Simulation summary

Q: What does r²SCAN+rVV10 give for phosphorus nitride imide (space group P2_12_12_1)?
A: The cell volume per atom is 9.5 A^3/atom.

Task: estimate the PBEsol result for SrNi2P2 (space group I4/mmm).
Answer: ratio of the largest to the smallest principal resistivity 1.77, smallest principal value of the phonon-limited resistivity tensor at 300 K 28.03 μΩ·cm and electrical resistivity of a square nanowire 8 nm wide at 300 K 37.0 μΩ·cm

Task: estimate the r²SCAN+rVV10 result for TiCuGa2 (space group P4/mmm).
Answer: ΔEf -0.42 eV per atom

Q: What does r2SCAN give for PtCdIn (space group P4_2/mmc)?
A: The ΔEf is -0.46 eV per atom.

Task: estimate the time-dependent LDA result for Ga2Hf5N3 (space group R-3m).
Answer: energy loss at the strongest EEL peak by time-dependent density functional theory 19.5 eV

Task: estimate the r²SCAN, averaged at 300 K result for CaLu2H4O2 (space group Imm2).
Answer: average hole effective mass 0.75 m₀

Task: estimate the r2SCAN result for Sr2LaTaO6 (space group P2_1/c).
Answer: ΔEf -3.37 eV per atom

Q: What does r2SCAN give for PaIn3 (space group Pm-3m)?
A: The maximum on-site magnetic moment is 1.12 Bohr magnetons, the μ0M is 0.00 T, the absolute value of the spin polarization at EF is 0.0 % and the energy change from FM to the most stable non-FM ordering is -30.6 meV per magnetic atom.

Q: What does r²SCAN+rVV10 give for ordered Hg1.25Cd0.75Se (space group P3m1)?
A: The ΔEf is -0.35 eV per atom.

Q: What does r2SCAN give for SrNi2B2N (space group I4/mmm)?
A: The net spin moment is 0.00 μB per atom.

Q: What does Boltzmann equation in r²SCAN give for SrUO4 (space group R-3m) (temperature: 300)?
A: The r2SCAN BTE lattice thermal conductivity at 300 K, averaged over x, y and z is 8.38 W m⁻¹ K⁻¹, the r2SCAN phonon thermal conductivity κph in the direction of poorest heat conduction at 300 K is 8.27 W m⁻¹ K⁻¹, the ratio of the largest to the smallest principal lattice thermal conductivity at 300 K calculated with r2SCAN is 1.0, the mean fractional phonon linewidth ⟨Γ/ω⟩ at T = 300 K from r²SCAN is 1.9 % and the relative coherence contribution to the lattice thermal conductivity at 300 K (BTE, r2SCAN) is 3 %.

Q: What does PBEsol give for Ca2Mg2Cd (space group I4/mmm)?
A: The crystal density is 2.94 g/cc and the DOS(EF) is 0.60 per eV per atom.

Q: What does r²SCAN+rVV10 give for Tc2C (space group P-3m1)?
A: The ΔEf is 0.23 eV per atom.

Task: estimate the r2SCAN result for SmCoGe2 (space group Cmcm).
Answer: ΔEf -0.65 eV per atom

Task: estimate the r²SCAN+rVV10 result for PbThTe (space group P4/nmm).
Answer: net spin moment 0.00 μB per atom

Task: estimate the r2SCAN result for LuHg2 (space group I4/mmm).
Answer: crystal density 13.80 g/cc, atomisation energy per atom 2.09 eV per atom and DOS(EF) 0.435 per eV per atom

Task: estimate the r2SCAN result for BaPt2Cd2 (space group I4/mmm).
Answer: ρph(300 K) along the best-conducting direction (r2SCAN) 13.58 μΩ·cm, resistivity anisotropy ρ_max/ρ_min (r2SCAN) 1.54, r2SCAN electron-phonon resistivity at 77 K in the Ziman approximation 3.85 μΩ·cm, phonon-limited temperature coefficient of resistivity α (r2SCAN, 300 K) 0.34 % per K, Drude transport lifetime τtr at T = 300 K 14.2 fs and intraband plasma energy at the r2SCAN level 4.40 eV

Q: What does PBEsol give for La2SbTe (space group R-3m)?
A: The crystal density is 6.60 g/cc and the DOS(EF) is 0.46 per eV per atom.

Q: What does r2SCAN give for BaPtSb (space group P63/mmc)?
A: The cell volume per atom is 29.9 A^3/atom.

Q: What does r²SCAN+D4 give for CuGaBr2Cl2 (space group C2)?
A: The ΔEf is -0.95 eV per atom.

Q: What does r2SCAN give for Mg2BeP2 (space group P6_3/mmc)?
A: The cell volume per atom is 19.1 A^3/atom.

Q: What does r2SCAN give for Zr2B2C (space group R-3m)?
A: The cell volume per atom is 11.4 A^3/atom.

Q: What does r2SCAN give for SrSnN2 (space group R-3m)?
A: The calculated EP at the smallest direct gap is 2.74 eV and the calculated absorption onset relative to the band gap is 0.25 eV.

Task: estimate the r2SCAN result for ThPoO4 (space group P4/mmm).
Answer: crystal density 9.93 g/cc, energy relative to the most stable decomposition products 65 meV per atom and atomisation energy per atom 5.82 eV per atom

As measured, SrGeO3 (Pm-3m) has a smallest direct gap of 3.5 eV (cubic perovskite).
Q: What does G0W0 from r²SCAN give for cubic perovskite strontium metagermanate (start: r²SCAN)?
A: The smallest vertical quasi-particle gap at the G₀W₀ level with an r²SCAN reference is 3.33 eV and the difference between the direct and fundamental band gaps (G0W0 from r2SCAN) is 0.74 eV.

Q: What does r²SCAN+rVV10 give for LiLaSiS4 (space group Ama2)?
A: The electron effective mass m* is 1.12 m₀.

Task: estimate the r2SCAN result for RbScS2 (space group R-3m) (temperature: 300).
Answer: largest principal value of the r2SCAN BTE lattice thermal conductivity tensor at 300 K 5.09 W m⁻¹ K⁻¹, average LTC at 300 K excluding isotope scattering, from r2SCAN Boltzmann transport calculations 4.65 W m⁻¹ K⁻¹, fractional four-phonon contribution to the inverse lifetime of heat-carrying phonons at 300 K from Boltzmann transport theory at the r2SCAN level 8 % and cutoff MFP giving half of the total lattice thermal conductivity at 300 K by the BTE with the r2SCAN meta-GGA 16.2 nm

Q: What does PBEsol give for NaMgIn2 (space group P4/nmm)?
A: The electrical resistivity of a square nanowire 8 nm wide at 300 K is 15.2 μΩ·cm.

Q: What does r²SCAN with independent particles and HSE06's gap, at long wavelengths give for ordered Cs0.5Rb0.5Br3 (space group R-3m)?
A: The independent-particle birefringence Δn in the long-wavelength limit is 0.976 and the independent-particle refractive index in the long-wavelength limit is 2.02.

Task: estimate the PBEsol, quasi-harmonic to first order result for LaRu2P2 (space group I4/mmm).
Answer: direction-averaged linear CTE at 300 K from PBEsol 5.9 ×10⁻⁶ K⁻¹, average αL (PBEsol, 300–1000 K) 6.4 ×10⁻⁶ K⁻¹, GGA-PBEsol mean Grüneisen coefficient at 300 K 0.84 and isochoric thermal pressure coefficient at 300 K calculated with the PBEsol functional 1.84 MPa/K

Q: What does r2SCAN give for Zr2N2Se (space group P6_3/mmc) (temperature: 300)?
A: The largest principal value of the r2SCAN BTE lattice thermal conductivity tensor at 300 K is 21.27 W m⁻¹ K⁻¹, the average LTC at 300 K excluding isotope scattering, from r2SCAN Boltzmann transport calculations is 20.24 W m⁻¹ K⁻¹, the fractional four-phonon contribution to the inverse lifetime of heat-carrying phonons at 300 K from Boltzmann transport theory at the r2SCAN level is 5 % and the cutoff MFP giving half of the total lattice thermal conductivity at 300 K by the BTE with the r2SCAN meta-GGA is 43.8 nm.

Task: estimate the PBEsol result for Th2PoTe (space group P4/mmm).
Answer: logarithmic average phonon frequency ω_log 11.5 meV and λep⟨(ħω)²⟩ 16 meV²